PBEsol run on half-Heusler YNiBi, biaxially strained by -3% in the (001) plane finished: volume = 21 Å³ per atom
SevenNet-l3i5 (machine-learned potential) run on TaNO in C2/m finished: volume = 14 Å³ per atom [lab value: volume 13.51 Å³/atom (diffraction)]
r2SCAN run on InGaAl2Sb4 in P-4m2 finished: volume = 31 Å³ per atom
PBE+D3(BJ) run on 2H-WSe2 in P63/mmc finished: volume = 20 Å³ per atom [lab value: volume 20.15 Å³/atom (diffraction)]
PBEsol run on PbHgS2 in R-3m finished: volume = 23 Å³ per atom
r2SCAN run on HfRu2TiO8 in Pm, at 8 GPa finished: volume = 11 Å³ per atom
PBE run on ordered Hf0.5Ti0.5S2 in P-4m2, pressurized to 12 GPa finished: volume = 18 Å³ per atom
r2SCAN run on MgScAgTl in F-43m finished: volume = 21 Å³ per atom